{"compound": "trigonal Eu₆ClF₁₃", "space_group": "P3", "system": "helium in an interstitial position", "method": "DFT-r2SCAN", "E_bind (single He interstitial) [eV]": -0.05, "relaxation volume of one He interstitial [Å^3]": 2.2, "change in total magnetic moment of the cell on adding one He atom [μB]": 0.00}
{"compound": "monoclinic Mg₉Zn₂O₁₁HF", "space_group": "P2₁/m", "method": "r2SCAN+rVV10", "density [g/cc]": 4.05, "energy relative to competing phases [meV per atom]": 33, "atomization energy per atom [eV/atom]": 4.97}
{"compound": "trigonal magnesium zinc selenide Mg₁₁ZnSe₁₂", "space_group": "P3m1", "method": "r2SCAN+rVV10", "magnetic moment [μB/atom]": 0.00}
{"compound": "KZr2N3", "space_group": "I4/mmm", "method": "DFT-r2SCAN", "density [g/cc]": 4.63, "energy relative to competing phases [meV per atom]": 8, "atomization energy per atom [eV/atom]": 5.98}
{"compound": "hexagonal NbP (niobium phosphide)", "space_group": "P6₃/mmc", "system": "(20-21)-oriented surface", "method": "DFT-r2SCAN", "surface formation energy [J m⁻²]": 1.94}
{"compound": "BaSnO3", "space_group": "P63/mmc", "method": "DFT-r2SCAN", "elastic shear modulus [GPa]": 85, "Young modulus [GPa]": 213, "experiment": "BaSnO3 (Pm-3m): shear modulus 99.9 GPa (polycrystal, 95% dense, ultrasonic pulse-echo), Young's modulus 244 GPa (powder, ultrasonic pulse-echo)"}
{"compound": "Y5TaWO12", "space_group": "C2", "method": "DFT-r2SCAN", "bulk modulus B [GPa]": 168}
{"compound": "orthorhombic Tl₂GeO₃", "space_group": "Cmc2₁", "method": "DFT-HSE06", "average volume per atom [Å^3/atom]": 20.5}
{"compound": "K2LaTh5O11N", "space_group": "P-3m1", "method": "DFT-HSE06", "average volume per atom [Å^3/atom]": 16.4}
{"compound": "(1 1 1) cubic magnesium iridium sulfide MgIr₂S₄ surface", "space_group": "Fd-3m", "method": "DFT-r2SCAN", "surface formation energy [J m⁻²]": 1.30}
{"compound": "tetragonal Ag₂BaGeS₄", "space_group": "I-42m", "method": "DFT-r2SCAN", "formation energy [eV/atom]": -0.93}
{"compound": "rhombohedral ordered Sc₀.₅In₀.₅N", "space_group": "R-3m", "method": "DFT-r2SCAN", "magnetic moment [μB/atom]": 0.00}
{"compound": "Si2SeS3", "space_group": "P42/nmc", "method": "r2SCAN+rVV10", "formation energy [eV/atom]": -0.66}
{"compound": "tetragonal K₂Ge₂SiO₇", "space_group": "P-42₁m", "method": "r2SCAN+rVV10", "calculated minimum direct energy gap [eV]": 4.03}
{"compound": "monoclinic lead mercury ruthenium oxide Pb₃HgRu₄O₁₄", "space_group": "C2", "method": "DFT-r2SCAN", "average volume per atom [Å^3/atom]": 12.7}
{"compound": "orthorhombic Li₃GeBO₅", "space_group": "Pna2₁", "method": "DFT-r2SCAN", "formation energy [eV/atom]": -2.26}